DFT results

Ir6Rh6TiAl3 [Fmm2]
functional: GGA-PBEsol
mean atomic volume: 13.8 A^3/atom

tetragonal Ca$_6$ZnGa [I4/mmm, #139]
functional: MACE-MPA-0 (machine-learned potential)
mean atomic volume: 33.3 A^3/atom

orthorhombic ordered In$_{0.25}$Ga$_{0.75}$As [Amm2, #38]
functional: HSE06
mean atomic volume: 25.6 A^3/atom

orthorhombic BaGe$_2$ [Cmmm, #65]
functional: SOGGA
mean atomic volume: 26.7 A^3/atom
lab value: BaGe2 (I41/amd): volume = 27.76 Å³/atom (diffraction)

Mn3Fe5Co [Imm2]
functional: MEAM (force field)
mean atomic volume: 11.8 A^3/atom

ordered MoS0.5Se0.5Te [C2/m]
functional: HSE06+D3
mean atomic volume: 21.7 A^3/atom

In3Ga5NAs7 [P1]
functional: r²SCAN
mean atomic volume: 21.4 A^3/atom

Sr2Zn4GeSi3 [P-4m2]
functional: PET-OMAD-S (machine-learned potential)
mean atomic volume: 18.9 A^3/atom

orthorhombic Ti$_2$PdSiGe [Pmc2$_1$, #26]
functional: r²SCAN
mean atomic volume: 15.2 A^3/atom

monoclinic ZrPd$_6$Au$_2$ [C2/m, #12]
functional: r²SCAN
mean atomic volume: 16.0 A^3/atom

monoclinic PbHfO$_3$ [P2$_1$/m, #11]
functional: PET-MAD-S 1.6 (machine-learned potential)
mean atomic volume: 15.0 A^3/atom
lab value: PbHfO3 (Pbam): volume = 13.97 Å³/atom (diffraction)

YbCuSb2 [P4/nmm]
functional: r²SCAN
mean atomic volume: 22.7 A^3/atom

monoclinic Ga$_4$Al$_2$AsSb$_5$ [C2, #5]
functional: r²SCAN
mean atomic volume: 27.9 A^3/atom

monoclinic TaVPt$_2$ [C2/m, #12]
functional: HSE06
mean atomic volume: 15.1 A^3/atom

tetragonal TaVCrCo [I4/mmm, #139]
functional: GGA-PBEsol
mean atomic volume: 13.0 A^3/atom

monoclinic TaMoS$_2$Se$_2$ [P2/m, #10]
functional: r2SCAN+D3(BJ)
mean atomic volume: 20.0 A^3/atom